Simulation summary

cubic ordered Hf0.5Zr0.5Co2 (space group F-43m) / PBE / formation energy -0.34 eV per atom
trigonal Tl2TeO6 (space group P-31m) / r2SCAN / formation energy -0.79 eV per atom
tetragonal FeGeAs2 (space group I-42d) / r2SCAN / formation energy 0.04 eV per atom
rhombohedral Rb3Ag3As2 (space group R-3m) / PBE / formation energy -0.35 eV per atom
tetragonal Ta3Ni2C3 (space group P4/nmm) / r2SCAN / formation energy -0.52 eV per atom
double perovskite cesium sodium yttrium chloride / r2SCAN+rVV10 / formation energy -2.54 eV per atom; vs measured: formation enthalpy -2400 kJ/mol (ideal cryolite (elpasolite), cubic, single crystal, 298 K, solution calorimetry with thermochemical cycle)
NaBiO2 (space group Fdd2) / r2SCAN+rVV10 / formation energy -1.48 eV per atom
NiTiF6 (space group R-3) / r2SCAN / formation energy -3.15 eV per atom
hexagonal GdAl2 (space group P6/mmm) / PBE / formation energy -0.49 eV per atom
orthorhombic Al2SiS (space group Pna21) / r2SCAN / formation energy -0.44 eV per atom
FrCs2AgAt4 (space group I-42m) / r2SCAN / formation energy -1.20 eV per atom
cubic Os2FeSn (space group Fm-3m) / r2SCAN / formation energy 0.30 eV per atom